Calculated properties

| crystal | space group | case | functional | remark | result | experiment |
|---|---|---|---|---|---|---|
| BiSnInNi6Sb | Pmm2, orthorhombic | - | DFT (PBEsol) | - | mean interatomic distance between tin and its 8 nearest neighbouring atoms 2.693 Å | - |
| lautite (CuAsS) | - | (001) surface plane, film thickness 8.1 Å | DFT (PBEsol) | - | mean nearest-neighbour distance 2.200 Å; z_max − z_min of the slab's atomic positions 6.970 Å; separation of the closest pair of atoms 2.118 Å | - |
| (110) Ni4PtFe5 surface | P4/mmm, tetragonal | film thickness 3.6 Å | DFT (PBEsol) | - | work function φ 4.82 eV | - |
| (11-20) Al2Mg surface | P-3m1, trigonal | film thickness 4.4 Å | SevenNet-l3i5 (machine-learned potential) | - | surface energy γ 0.73 J/m^2 | - |
| (001) gadolinium(III) nitride surface | Fm-3m, cubic | film thickness 10.0 Å | DFT (PBE) | - | net spin moment 3.50 μB/atom | - |
| potassium tetrafluoroaurate(III) | I4/mcm, tetragonal | O dopant on a F site, 1 in every 16 substituted | DFT (PBEsol) | - | calculated maximum bandgap in the neighbourhood of the Fermi energy 0.967 eV; calculated HOMO-LUMO energy gap ΔEHL 0.328 eV | - |
| SnSSe | Imma, orthorhombic | - | DFT (PBEsol) | - | formation energy from the elements -0.40 eV per atom | - |
| YLaB4C4 | P4/m, tetragonal | neutral Y-site vacancy, calculated in a cell of 40 atoms | DFT (PBE) | - | density of states within about 0.4 eV of the Fermi energy 0.139 states/eV per atom | - |
| MgZn4O5 | R3m | - | DFT (PBE) | - | lattice parameter a 3.267 Å; unit-cell edge length c 39.90 Å | - |
| elemental ruthenium | - | (0001)-oriented film, with a thickness of about 8 Å | vdW-DF-cx | - | work function φ 5.19 eV | - |
| PdCuNa4F8 | P-1, triclinic | - | SevenNet-0 (machine-learned potential) | doubtful: the cell and its end members may not have kept one structure | mixing energy relative to Na2CuF4 and Na2PdF4 in the P21/c structure 15.73 meV/atom | - |
| (010) TaTiSi4 surface | Amm2, orthorhombic | film thickness 5.3 Å | DFT (PBEsol) | - | surface energy γ 2.16 J/m^2 | - |
| ZrTiGe2 | P-6m2 | - | DFT-LDA | - | density of states within about 0.2 eV of the Fermi energy 0.229 states/eV per atom; Fermi velocity averaged over the Fermi surface 3.703 10⁵ m/s | - |
| (110) aluminium antimonide surface | - | film thickness 11.0 Å | DFT (PBE) | - | valence band maximum below the vacuum level 4.83 eV | ionisation energy = 5.22 eV ((110) face) |
| SnCd2GeO6 | R3, rhombohedral | - | HSE06 hybrid DFT | - | calculated maximum bandgap in the neighbourhood of the Fermi energy 2.636 eV; calculated HOMO-LUMO energy gap ΔEHL 2.636 eV | - |
| Au5Ba | P6/mmm, hexagonal | neutral interstitial C atom, 36-atom supercell, Au-rich conditions | DFT-LDA | - | formation enthalpy 4.06 eV | - |